Computed values

Ru3Cu2Al5 (P4/mmm) by optB88-vdW => volume per atom 14 Å^3/atom
ScZnCoGa (F-43m) by WC => volume per atom 14 Å^3/atom
InAl3N2As2 (P3m1), -1% isotropic strain within the (11-20) plane by r2SCAN meta-GGA => volume per atom 17 Å^3/atom
BaAgBi (P-6m2) by PET-OMAD-S (machine-learned potential) => volume per atom 33 Å^3/atom; vs experiment: BaAgBi (P63/mmc): volume = 32.39 Å³/atom (diffraction)